First-principles data

## monoclinic Ti₃Nb₂Cr₃N₈ in Pm, +3.6% (010) biaxial strain
SevenNet-0 (machine-learned potential) results
ΔE vs. the undeformed cell: 10.86 meV per atom
half-trace of the in-plane stress tensor (compression negative): 5.357 GPa

## Sn3N4 in I-43d
HSEsol results
calculated minimum direct band gap: 1.269 eV
measured: Sn3N4 (γ, spinel, Fd-3m): band gap 1.55 eV

## triclinic Hf₃ZrTi₂N₆ in P-1, +1.6% (001) biaxial strain
PBEsol results
remark: doubtful: it relaxed to a cell whose proportions differ from the given one's by over 8%
volume: 11.0 Å^3/atom

## monoclinic ordered Ga₀.₈₇₅In₀.₁₂₅As in Pm
MACE-MPA-0 (machine-learned potential) results
minimum optical phonon frequency ω_min at the Γ point (imaginary modes negative): 50.98 cm^-1

## SC16 aluminium arsenide
PBEsol results
volume: 20.9 Å^3/atom
measured: AlAs (F-43m): volume 22.67 Å³/atom (diffraction)

## orthorhombic ordered Zr₀.₅Ti₀.₅Ge in Amm2, +1.5% axial strain along [100] at fixed cross-section
PET-OMat-S (machine-learned potential) results
ΔE vs. the undeformed cell: 2.592 meV per atom
uniaxial stress σ (positive in tension): 2.981 GPa

## rhombohedral ordered In₀.₅Al₁.₅O₃ in R3
r2SCAN results
orientationally averaged effective hole mass (harmonic average): 2.118 m0

## tetragonal La₃Ti₂N₃O₄ in I-4m2
PBE results
calculated minimum direct band gap: 1.005 eV

## monoclinic Cs₂Mn₆O₁₃ in C2/m
r2SCAN results
magnetic moment: 0.86 μB/atom

## rhombohedral PbZnSSe in R3m
rev-vdW-DF2 results
volume: 27.8 Å^3/atom

## Ru3PtNi3Ge4 in P3m1
MACE-MPA-0 (machine-learned potential) results
stiffness matrix element C44: 38.10 GPa
polycrystalline Poisson's ratio ν (Hill average): 0.396
longitudinal sound velocity vl (polycrystalline): 4.971 km/s
isotropic aggregate VS: 2.061 km/s
Debye temperature from elastic constants: 286.6 K

## trigonal Ta₆CN₂ in P-31m, P-31m configuration, 33% heteroatomic pairs
PET-OMat-S (machine-learned potential) results
volume: 13.6 Å^3/atom